1. Ba2MgCu (R3m): r2SCAN density ρ 3.558 g cm⁻³, mean nearest-neighbour (NN) spacing 3.149 Å, a-axis length 4.754 Å, cell length c 25.93 Å, average of the 3 shortest interatomic distances from the Mg site 2.745 Å
2. Ba2MgAgAu4Zn4 (C2/m): r2SCAN cell volume per atom 22.3 Å³ per atom
3. Sr2CdI6 (P-31m), at 1.5 GPa: MACE-MPA-0+D3(BJ) (machine-learned potential) cell volume per atom 38.6 Å³ per atom
4. VSnO4 (Cmmm): PBE0 theoretical VBM–CBM gap 3.53 eV
5. SrNbNO2 (P4mm): TPSSh theoretical smallest direct gap 2.984 eV; vs observed: SrNbNO2 (perovskite, I4/mcm): band gap 1.8 eV (powder, UV-vis diffuse reflectance spectroscopy)
6. TlNa2CuO2 (I4mm): PBEsol theoretical VBM–CBM gap 0.19 eV
7. TaWTi2C4 (Pmm2): PBEsol E_f -0.18 eV/atom
8. K2CaH3F (Immm), +0.5% biaxial strain in the (001) plane: HSE06+BSE binding energy E_bind of the lowest momentum-direct exciton 1.181 eV, lowest dipole-allowed exciton energy 3.325 eV, n_BSE(589 nm) 1.877
9. Pd3Au (I4/mmm), at 8 GPa: SevenNet-0 (machine-learned potential) wavenumber of the lowest-lying optical phonon at the Brillouin zone centre (negative if imaginary) 102.4 1/cm
10. Zr2AlN (R-3m): PET-OMAD-S (machine-learned potential) Voigt–Reuss–Hill shear modulus 74.49 GPa, Young's modulus (Voigt–Reuss–Hill average) 187.8 GPa, c11 251.2 GPa, c12 73.53 GPa, c13 72.15 GPa, c33 240.4 GPa
11. Pt3Au2 (P-3m1): PBEsol room-temperature resistivity 9.7 uOhm cm
12. Nb3B4 (Immm), -2.4% biaxial strain in the (100) plane: HSE06 theoretical VBM–CBM gap 0.00 eV; vs observed: unstrained Nb3B4 (Immm): band gap 0 eV (metallic, no gap)
13. MgY2Ag (Fm-3m): PET-OMat-S (machine-learned potential) E_f -0.18 eV/atom
14. Rb3KSe2 (P-4m2): PBE0-1/3 theoretical VBM–CBM gap 3.90 eV
15. Li4AgBr5 (R3m): r2SCAN cell volume per atom 26.1 Å³ per atom
16. ZnGa2STe3 (P1): PET-OMat-S (machine-learned potential) Debye temperature from elastic constants 218.6 K